First-principles data

* (11-20) In3As2Sb surface (P3m1), 6.6 Å slab: DFT-HSE06 calculated E_g 0.8 eV
* GaAl2P3 (P3m1): DFT-r2SCAN calculated E_g 1.9 eV
* InGaAsSb (R3m), (11-20) surface, 8.8 Å film: PW91 calculated E_g 0.8 eV
* Co4SbAs3S4 (R3): DFT-PBEsol calculated E_g 0.6 eV
* InGaS2 (R3m): SCAN calculated E_g 1.4 eV
* ordered W0.5Mo0.5Se2 (C2/m), nanosheet, thickness 1 layer: DFT-PBEsol calculated E_g 1.5 eV; vs experiment: W0.5Mo0.5Se2 (monolayer, P63/mmc): optical gap = 1.63 eV (monolayer, 12 K, photoluminescence)
* (11-20) ZnSiN2 surface (P3m1), 6.1 Å slab: PBE0@PBE calculated E_g 3.4 eV
* (11-20) wurtzite MgSe surface (P63mc), 8.4 Å slab: optB88-vdW calculated E_g 3.1 eV; vs experiment: bulk MgSe (zinc blende, F-43m): band gap = 4.05 eV (300 K)
* CdAg3 (Pm-3m): DFT-r2SCAN calculated E_g 0.0 eV
* TiPN3 (Amm2): DFT-PBE calculated E_g 0.6 eV
* wurtzite MgTe (P63mc): HSE06@PBE calculated E_g 3.3 eV; vs experiment: band gap = 3.49 eV (β, wurtzite, direct)
* (11-20) Mg2PCl surface (P-6m2), 9.0 Å slab: PBE0@PBE calculated E_g 3.4 eV